[LDA] RbMgSb (P4/nmm): Debye temperature derived from elastic moduli = 199.5 K
[PBEsol] triclinic CuGeF₆ (P1̄): Debye temperature derived from elastic moduli = 356.2 K
[PET-MAD-S 1.6 (machine-learned potential)] cubic Ca₄TeO₃ (Pm3̄m): Debye temperature derived from elastic moduli = 455.5 K
[HISS] Rb2MgCl2Br2 (I4/mmm): Debye temperature derived from elastic moduli = 186.8 K
[PBEsol] ZrTiW4Mo6 (C2/m): Debye temperature derived from elastic moduli = 389.2 K
[PBEsol] tetragonal RbKCdO₂ (I4mm): Debye temperature derived from elastic moduli = 212.6 K
[PBEsol] orthorhombic In₆P₃As₂Sb (Pmm2): Debye temperature derived from elastic moduli = 248.3 K
[r2SCAN] monoclinic In₂SnGeSe₄ (P2/m): Debye temperature derived from elastic moduli = 218.2 K
[r2SCAN] tetragonal Mn₃PtN (P4̄m2): Debye temperature derived from elastic moduli = 397.3 K
[MACE-MPA-0 (machine-learned potential)] InGaAlAs3 (C2221): Debye temperature derived from elastic moduli = 271.0 K
[PBEsol] orthorhombic Sc₄P₃S (Cmmm): Debye temperature derived from elastic moduli = 569.9 K
[PBEsol] NaLaTe2 (R-3m): Debye temperature derived from elastic moduli = 180.9 K
[PBEsol+D3(BJ)] CsRbH2Cl4 (I422): Debye temperature derived from elastic moduli = 180.4 K
[r2SCAN] trigonal CsKZrF₆ (P312): Debye temperature derived from elastic moduli = 171.2 K
[r2SCAN] Li2CdSnBr6 (R3): Debye temperature derived from elastic moduli = 166.6 K
[PBEsol] Ba2TeO (P4/mmm): Debye temperature derived from elastic moduli = 217.1 K; vs lab value: Ba2TeO (P4/nmm): Debye temperature 158 K (calorimetric, T^3 term of heat capacity)